DFT results

PET-OMat-S (machine-learned potential) gives In3Ga3P4Sb2 [P3m1, no. 156] a volume of 26.6 Å³ per atom.
Measurements on TiPt (Pm-3m) find a volume of 16.26 Å³/atom (diffraction). r2SCAN+D3(BJ)-ATM+SOC predicts that B19 TiPt has a volume of 15.3 Å³ per atom.
r2SCAN+rVV10 gives NbMo2Se2Te4 [P3m1, no. 156] (under 1.5 GPa) a volume of 24.2 Å³ per atom.
DFT (PBEsol) predicts that Ba2PbSnSe3S [Pm, no. 6] has a volume of 30.7 Å³ per atom.
PET-OMat-S (machine-learned potential) gives In4AlP4Bi [Imm2, no. 44] a volume of 27.5 Å³ per atom.
DFT-LDA predicts that Mo2RuNi [Cmmm, no. 65] has a volume of 13.4 Å³ per atom.
DFT (r2SCAN) gives Mg2Pb3 [R-3m, no. 166] a volume of 27.4 Å³ per atom.
HSEsol predicts that W6AlGa2C3 [Cm, no. 8] has a volume of 12.7 Å³ per atom.
DFT (PBEsol) predicts that YAlCO [R-3m, no. 166] has a volume of 13.2 Å³ per atom.
PET-OMat-S (machine-learned potential) predicts that RhCo2Al3 [P4/mmm, no. 123] has a volume of 12.3 Å³ per atom.
Experimentally, Cu2CdSiS4 (Pmn21) has a volume of 19.24 Å³/atom (diffraction). hybrid DFT (HSE06) predicts that Cu2CdSiS4 [Pmn2_1, no. 31] has a volume of 19.5 Å³ per atom.
DFT (r2SCAN) gives HfPd6Zn [P4/mmm, no. 123] ((001) plane strained biaxially by -0.75%) a volume of 15.1 Å³ per atom.
Experimentally, BaZnOS (Cmcm) has a volume of 19.47 Å³/atom (240 K, diffraction). PBEsol+D3(BJ) gives BaZnOS [P6_3mc, no. 186] a volume of 20.5 Å³ per atom.
r2SCAN+SOC gives HfZr4MoN6 [P3m1, no. 156] a volume of 11.6 Å³ per atom.
PET-OMAD-S (machine-learned potential) predicts that ordered InP0.6As0.4 [Imm2, no. 44] has a volume of 26.5 Å³ per atom.
r2SCAN+SOC predicts that Nb6RuSn [Pm-3, no. 200] has a volume of 17.8 Å³ per atom.